GGA-PBEsol predicts that β-tin (space group I4₁/amd, no. 141) (under biaxial strain of +4.5% in the (001) plane) (remark: without LO-TO splitting) has a highest-frequency Γ mode without LO–TO splitting of 99 cm-1. When unstrained Sn (beta-Sn, body-centred tetragonal, I41/amd) is measured, the highest zone-centre phonon is 125.1 cm⁻¹ (300 K, Raman scattering).